Calculated properties

Calculations on tetragonal double perovskite TaYBa2O6 with RS-DDH yield a theoretical energy band gap of 5.75 eV. Experimentally, TaYBa2O6 (Fm-3m) has a band gap of 4.6 eV (powder, diffuse reflectance). With GGA-PBEsol, we obtain for Zn2SrK2S4 (C2/m, monoclinic) a hole eff. mass (directional harmonic avg.) of 0.880 m_e, a Hill-averaged shear modulus GH of 14.39 GPa, an E_Hill of 36.15 GPa, a ν (Hill average) of 0.256 and a longitudinal sound velocity vl (polycrystalline) of 3.725 km/s. With GGA-PBEsol, we obtain for Pb3Pt2Se2Te3 (R3m, rhombohedral) a density of states within about 0.2 eV of the Fermi energy of 0.427 states/eV per atom. With r²SCAN, we obtain for ZrMgN2 (I41/amd, tetragonal) ((001) in-plane biaxial strain of -1%) a lattice strain perpendicular to the (001) planes of 0.947 %. With Tersoff (force field), we obtain for SiC (P3m1, trigonal) ((11-20) in-plane biaxial strain of -1.5%) an E_strained − E_unstrained of 8.488 meV per atom and an average in-plane normal stress (+ tensile, − compressive) of -9.232 GPa. With LDA, we obtain for AgAlS2 (Pna21) an average volume per atom of 20.2 Å^3/atom. Measurements on AgAlS2 (P3m1) find a volume of 18.14 Å³/atom (diffraction). Calculations on SrCaCdI6 (P312) with r2SCAN+D3(BJ) yield a heat of formation of -1.74 eV/atom. With HSE, we obtain for LuAuF6 (R-3) (on the lattice of YAuF6) (remark: doubtful) a density of states within about 0.2 eV of the Fermi energy of 0.753 states/eV per atom.